Calculated properties

* MnCr2SnO6 [R3]: PBEsol formation energy from the elements -1.8 eV per atom
* In5P3As2 [C2]: r²SCAN m_h* (harmonic average over directions) 0.113 mₑ
* KAgC2N2 [R-3m]: PET-MAD-S 1.6 (machine-learned potential) (remark: without LO-TO splitting) ω_max(Γ) 2130 cm-1 [experiment: KAgC2N2 (P-31c): highest zone-centre phonon 2159 cm⁻¹ (single crystal, 295 K, Raman)]
* SnGeSi4 [P-3m1]: LAK theoretical smallest direct gap 0.505 eV